Tl₂HSBr in No. 11, +1% uniaxial strain along [100] by HSE06 -> computed energy band gap 2.4 eV
Mo₄Pt₃Cu in No. 35 by r2SCAN -> total EPC strength λ 0.433, mean free path le of conduction electrons at room temperature 5.192 nm
Ag2HgGeTe4 in I-4, +1.5% biaxial strain in the (001) plane by HSE06 -> computed lowest direct band-gap energy E_dir 0.543 eV, elastic strain energy 1.730 meV atom⁻¹, average in-plane normal stress (+ tensile, − compressive) 0.583 GPa
Sn₂SSeTe₂ in No. 156, +2% biaxial strain in the (0001) plane by r2SCAN+rVV10 -> cell volume per atom 28 Å³/atom
Y₄Rh₄PbSi₃ in No. 107 by LDA -> computed energy band gap 0.0 eV
lithium tantalate (LiTaO₃) in No. 12 by PBEsol (remark: without LO-TO splitting) -> top zone-centre optical mode 888 cm^-1
Nb2AlC in R-3m by HSE06 -> softest optical mode frequency at q = 0 (negative if unstable) 169.1 cm^-1
Hg3SbS4 in P-43m by HSE06 -> computed energy band gap 0.0 eV
Mg₂CdZnO₄ in No. 166, +1% uniaxial strain along [0001] by MACE-MPA-0 (machine-learned potential) -> cell volume per atom 11 Å³/atom
TiIr in Cmmm, -1.5% biaxial strain in the (001) plane by r2SCAN -> density of states N(E) averaged over approximately EF ± 0.2 eV 0.660 states/eV per atom, average band velocity magnitude at EF 3.820 10⁵ m/s, elastic strain energy 10.53 meV atom⁻¹, average in-plane normal stress (+ tensile, − compressive) -7.546 GPa
Cd2Sn2S3Se in Cm by LDA (remark: doubtful: it includes the strain energy of another functional's geometry) -> E_form -0.5 eV per atom
TaN in P-62m, +1.6% biaxial strain in the (0001) plane by r2SCAN -> density of states N(E) averaged over approximately EF ± 0.2 eV 0.089 states/eV per atom, average in-plane normal stress (+ tensile, − compressive) 10.88 GPa
Hf₂Ti₂O in No. 123, +2% uniaxial strain along [110], other dimensions held by HSE06 -> computed energy band gap 0.0 eV
Ti₃MoGa₂ in No. 10 by PBEsol -> cell volume per atom 15 Å³/atom
Ti₃VAl₂C₂ in No. 156 by PBEsol -> E_form -0.7 eV per atom
In₃Ga₅P₂As₆ in No. 160, +3.6% shear strain between [1-100] and [0001] by PBEsol (remark: without LO-TO splitting) -> top zone-centre optical mode 348 cm^-1
SrPtAs₂O₈ in No. 12 by r2SCAN -> softest optical mode frequency at q = 0 (negative if unstable) 32.96 cm^-1, orientationally averaged electronic relative permittivity εr,∞ 3.832, n∞ (orientational average) 1.958
chlorargyrite (silver(I) chloride), +1.6% uniaxial strain along [111] by r2SCAN (remark: without LO-TO splitting) -> top zone-centre optical mode 119 cm^-1; vs experiment: unstrained AgCl (Fm-3m): highest zone-centre phonon 119 cm⁻¹ (25 K, far-infrared reflection)
wurtzite GaAs in P63mc by LDA -> cell volume per atom 22 Å³/atom; vs experiment: GaAs (F-43m): volume 22.59 Å³/atom (diffraction)
FeCo₄Al₃ in No. 123, on the lattice of FeCo4Ga3 by r2SCAN -> density of states N(E) averaged over approximately EF ± 0.2 eV 0.246 states/eV per atom, spin polarisation in the vicinity of the Fermi level 39.91 %, highest spin magnetic moment among all atomic sites 3.060 Bohr magnetons
ordered NbAs₀.₁₂₅P₀.₈₇₅ in No. 35, -0.8% biaxial strain in the (010) plane by r2SCAN -> softest optical mode frequency at q = 0 (negative if unstable) 94.58 cm^-1
TaNb2Ge6 in C222 by PET-OMat-S (machine-learned potential) -> softest optical mode frequency at q = 0 (negative if unstable) 93.50 cm^-1
Zn₃SiGe₂P₆ in No. 5 by r2SCAN+SOC -> me* 0.19 m₀
La3Zn2Ga in P4/mmm by PBEsol (remark: without LO-TO splitting) -> top zone-centre optical mode 124 cm^-1